BaAu2Sn2 (P4/nmm): theory against experiment

Lattice constant a
- calculated, DFT (r2SCAN): 4.839 Å
- measured: 4.793 Å (273 K, diffraction)

Lattice constant c
- calculated, DFT (r2SCAN): 11.26 Å
- measured: 11.213 Å (273 K, diffraction)

Volume
- calculated, DFT (r2SCAN): 26.32 Å³/atom
- calculated, PET-OMat-S (machine-learned potential): 27.24 Å³/atom
- calculated, r2SCAN+rVV10: 25.82 Å³/atom
- calculated, DFT (PBEsol): 25.6 Å³/atom
- measured: 25.76 Å³/atom (273 K, diffraction)